Computed values

## Tl2MnCl2Br4 (space group #139)
HSE06 results
highest spin moment of any atom: 3.436 μ_B
calculated E_LUMO − E_HOMO: 0.875 eV

## 5H-CaAlSi, As-on-Si substitution (As_{Si}) (site 3 of 3), 1 in 20
MS-B86bl results
remark: doubtful: it includes the strain energy of another functional's geometry
substitutional energy: -0.5 eV

## MnCu2Ga (space group #225), (110) face, 8.3 Å film
PBEsol+DMFT results
maximum PM-phase persistent d-shell moment: 3.830 μ_B
largest equal-time local magnetic moment of any d shell: 3.913 μ_B

## wolframite-type ScNbO4 (space group #13), Zn-on-Sc substitution (Zn_{Sc}), 1 in 8
r²SCAN+D3(BJ)-ATM results
substitutional energy: 8.2 eV

## Y3IrAu2In3 (space group P-62m), (10-10) surface, 19.8 Å film
r2SCAN results
mean nearest-neighbor separation: 2.863 Å
vertical distance between the film's topmost and bottommost nuclei: 18.17 Å
shortest interatomic distance: 2.732 Å

## Ti3VFe4 (space group #123), (110) face, 6.1 Å film
r2SCAN results
remark: doubtful
mean density of states in a window of roughly ±0.2 eV centred on E_F: 0.823 states/eV per atom
spin polarisation of the electronic states near the Fermi level: -28.10 %
highest spin moment of any atom: 2.122 μ_B

## Si3C2Ge (space group #31), (100) face, 9.3 Å film
r2SCAN results
surface energy γ: 1.6 J m⁻²

## Sr2OPo (space group P4/nmm)
r2SCAN results
V/N: 28 Å^3/atom

## CaCu4SbAs (space group #65)
HSE06 results
calculated VBM–CBM gap: 0.0 eV

## rutile TiO2 (space group P42/mnm)
PBE0 results
V/N: 10 Å^3/atom
measured: volume 10.41 Å³/atom (diffraction)

## V6Mo (space group #2)
PBEsol results
mean density of states in a window of roughly ±0.4 eV centred on E_F: 1.393 states/eV per atom

## A15 Mo3Sn (space group #223), Cu-on-Mo substitution (Cu_{Mo}), 1 in 24
HSE06 results
mean density of states in a window of roughly ±0.4 eV centred on E_F: 0.445 states/eV per atom